[HSE06@PBE] KBC7 (space group Amm2): computed smallest direct gap = 0.703 eV
[HSEsol] CsCuMoS4 (space group F-43m): computed smallest direct gap = 2.313 eV
[HSE06@PBE] Ga4TeSeS2 (space group P3m1): computed smallest direct gap = 0.946 eV
[DFT-HSE06] layered perovskite Cs3Sb2Br9: computed smallest direct gap = 2.593 eV [lab value: band gap 2.36 eV (trigonal)]
[DFT-PBE] HfTiS2Se2, 2D slab, +0.5% uniaxial strain along a shortest lattice vector: computed smallest direct gap = 0.224 eV
[PBE+D3(BJ)+SOC] CdI2-type MgI2 (space group P-3m1), +1.12% shear strain between [1-100] and [11-20]: computed smallest direct gap = 3.595 eV
[GW (G0W0 from PBE)] hexagonal ZnTe (space group P63mc): computed smallest direct gap = 2.467 eV [lab value: ZnTe (P63mc): band gap 2.3 eV (nanostructure, micro-photoluminescence of single nanowires at room temperature)]
[HSE06@PBE] M-YTaO4 (space group C2/c): computed smallest direct gap = 6.044 eV [lab value: band gap 5.0 eV (transmittance)]